Simulation summary

* Pd₃PtNi₈ in C2/m: WC average DOS within approximately ±0.4 eV of the Fermi level 1.496 states/eV per atom, spin polarisation in the vicinity of the Fermi level -57.77 %, largest atomic spin magnetic moment 0.772 Bohr magnetons
* NbMo3S6Se2 in Pm: r²SCAN+rVV10 (remark: doubtful) average DOS within approximately ±0.4 eV of the Fermi level 0.243 states/eV per atom
* L10 CoPt in P4/mmm, no spin: GGA-PBE average DOS within approximately ±0.4 eV of the Fermi level 2.073 states/eV per atom
* Ta5Ge3 in I4/mcm, +1.5% biaxial strain in the (001) plane: AM05 average DOS within approximately ±0.4 eV of the Fermi level 0.401 states/eV per atom
* Nb₂W₂S₇Se in P3m1, -1.5% uniaxial strain along [1-100]: PBE+D3(BJ) (remark: doubtful) average DOS within approximately ±0.4 eV of the Fermi level 0.362 states/eV per atom
* Ca₂RuO₄ in Cmce, -0.75% uniaxial strain along [010]: GGA-PBEsol average DOS within approximately ±0.4 eV of the Fermi level 0.414 states/eV per atom, spin polarisation in the vicinity of the Fermi level -7.25 %, largest atomic spin magnetic moment 0.805 Bohr magnetons, energy relative to the unstrained structure 0.278 meV atom⁻¹, stress along the uniaxial loading direction (positive for tension) -0.863 GPa; vs expt.: unstrained Ca2RuO4 (S-Pbca (insulating)): ordered moment 1.3 μB (for Ru, neutron powder diffraction)
* Na₈IrPtO₈ in P4/m, +3.6% uniaxial strain along [110]: vdW-DF2 (remark: doubtful: a missing or small moment may come from starting with too little spin, or none) average DOS within approximately ±0.4 eV of the Fermi level 0.751 states/eV per atom
* NiO in Fm-3m: LDA (remark: not the ground state) average DOS within approximately ±0.4 eV of the Fermi level 1.159 states/eV per atom, largest atomic spin magnetic moment 0.000 Bohr magnetons; vs expt.: ordered moment 2 μB (for Ni, bulk)